First-principles data

Calculations on ZrHf2Y (No. 25) (+1.2% axial strain in the [001] direction) with r²SCAN yield a calculated VBM–CBM gap of 0.00 eV.
With r²SCAN, we obtain for InGaAl2N4 (P-6m2) (at 6 GPa) a calculated VBM–CBM gap of 1.95 eV.
Calculations on Mg6S4SeTe (P3m1) with PBEsol+D3(BJ) yield a calculated VBM–CBM gap of 1.16 eV.
With r2SCANh, we obtain for alpha-molybdenum trioxide (No. 62) a calculated VBM–CBM gap of 2.88 eV. Experimentally, it has a band gap of 3.2 eV (orthorhombic alpha-MoO3).
Calculations on ordered Hf0.5Zr0.5O2 (No. 7) (+0.8% axial strain in the [010] direction) with HSE06@PBE yield a calculated VBM–CBM gap of 6.05 eV.
Calculations on PbTiSr2O6 (No. 123) with HSE06 yield a calculated VBM–CBM gap of 1.58 eV.
With r²SCAN, we obtain for ordered Cs0.5Rb0.5 (No. 123) a calculated VBM–CBM gap of 0.00 eV.
With HSE06, we obtain for GaInCu2O4 (No. 164) (+2.4% axial strain in the [1-100] direction) a calculated VBM–CBM gap of 1.84 eV.
Calculations on Zn2STe (P-4m2) (-3% biaxial strain in the (001) plane) with HSE06@PBE yield a calculated VBM–CBM gap of 1.64 eV. Experiment gives unstrained ZnS0.5Te0.5 (alloy) a band gap of 2.36 eV.
With HSEsol, we obtain for AsSbSTe2 (No. 160) a calculated VBM–CBM gap of 0.00 eV.
Calculations on Fe6Co5Ni (Pmmm) with PBEsol yield a calculated VBM–CBM gap of 0.00 eV.
Calculations on hexagonal molybdenum ditelluride (external pressure of 1 GPa) with GW (G0W0@PBE) yield a calculated VBM–CBM gap of 0.89 eV. Experiment gives MoTe2 (2H, P63/mmc) at ambient pressure a band gap of 1.0 eV.
Calculations on a sheet of Zn3CdBr8 with LDA yield a calculated VBM–CBM gap of 3.22 eV.
With HSE06, we obtain for Al2GaB2As5 (No. 44) (-2% axial strain in the [100] direction) a calculated VBM–CBM gap of 1.12 eV.
With r2SCAN+D3(BJ), we obtain for BiSbSeTe2 (No. 12) ((100) in-plane biaxial strain of -3%) a calculated VBM–CBM gap of 0.26 eV.
Calculations on ordered Sn0.2Si0.8C (No. 119) ((001) in-plane biaxial strain of -1.5%) with PBE0 yield a calculated VBM–CBM gap of 2.50 eV.
With PBEsol, we obtain for a sheet of WMoTe4 a calculated VBM–CBM gap of 1.17 eV.
With HSE06, we obtain for NbTaK2O6 (No. 225) a calculated VBM–CBM gap of 3.08 eV. As measured, KTa0.5Nb0.5O3 (alloy) has a band gap of 3.6 eV.
With HSE06@PBE, we obtain for Zn2SSe (P3m1) (+1.5% biaxial strain in the (0001) plane) a calculated VBM–CBM gap of 2.53 eV.
With vdW-DF-C09, we obtain for TiGeSi (No. 15) (+1% axial strain in the [001] direction) a calculated VBM–CBM gap of 0.00 eV.
With GW (G0W0@PBE), we obtain for hexagonal La2O3 (P-3m1) a calculated VBM–CBM gap of 5.16 eV. When La2O3 (P-3m1) is measured, the band gap is 5.34 eV (optical spectra).
Calculations on MoNbS3 (No. 11) (+1.5% [001]/[010] shear strain) with PW91 yield a calculated VBM–CBM gap of 0.00 eV.
With PBE+D3(BJ)+SOC, we obtain for wurtzite magnesium telluride (external pressure of 1 GPa) a calculated VBM–CBM gap of 2.53 eV. Experiment gives MgTe (β, wurtzite, P63mc) at ambient pressure a band gap of 3.49 eV (direct).
With LDA, we obtain for GeGa2Te4 (No. 166) (lattice parameters set to GeIn2Te4 values) a calculated VBM–CBM gap of 0.00 eV.